First-principles data

Compound	Symmetry	System	experiment	Functional	Remark	Result
InGaO$_3$	R$\bar{3}$	(0001)-oriented surface, 14.3 Å thick film	-	PBE0@PBE	-	E$_{vac}$ − E$_{VBM}$ 7.8 eV
Sn4S7Se	R3m	-	-	DFT (LDA)	-	unit cell dimension a 7.324 angstrom; lattice parameter c 17.73 angstrom
TaMoC$_2$	P$\bar{6}$m2	neutral Ta-on-Mo antisite, 36-atom supercell, referenced to the pure elements	-	DFT (PBEsol)	-	energy of formation 0.1 eV
SnGeSiN$_4$	-	slab model of the (100) surface, thickness t ≈ 14 Å (ordered-cell indices)	-	DFT (PBE)	-	E$_{vac}$ − E$_{VBM}$ 4.8 eV
TiN	I4/mmm	S-for-N substitution, biaxial ε$_∥$ = +0.75% on (001), doping level 1/16	-	PET-MAD-S 1.6 (machine-learned potential)	-	energy of substitution 3.0 eV
Ga$_4$Al$_2$P$_5$Sb	P1	neutral P vacancy (site 4 of 5), 24 atoms per supercell	-	DFT (PBEsol)	-	computed gap between the highest occupied and lowest unoccupied levels 0.000 eV
LaTiGe$_2$	Cmcm	(001)-oriented surface, 8.3 Å thick film	-	DFT (r2SCAN)	doubtful: it includes the strain energy of another functional's geometry	surface energy 1.4 J/m2
cubic K3Sb	Fm-3m	(110) surface, 8.9 Å film	K3Sb (cubic, Fm-3m): band gap 1.4 eV (p-type)	HSE06@PBE	-	computed minimum direct band gap 0.734 eV
ordered In$_{0.5}$Ga$_{0.5}$Se	P$\bar{3}$m1	2D slab, 4-layer-thick film	-	PBEsol+D3(BJ)	-	E$_{vac}$ − E$_{VBM}$ 5.1 eV
S-phase MgCuAl$_2$	-	-	formation enthalpy -63.22 kJ/mol	DFT (LDA)	doubtful: it includes the strain energy of another functional's geometry	formation energy from the elements -0.2 eV/atom
SnPt2S3Se3	Cm	-	-	MACE-MPA-0+D3(BJ) (machine-learned potential)	-	B$_0$ 51 GPa
3R-AgRhO$_2$	-	-	-	SCAN	doubtful: it includes the strain energy of another functional's geometry	formation energy from the elements -0.8 eV/atom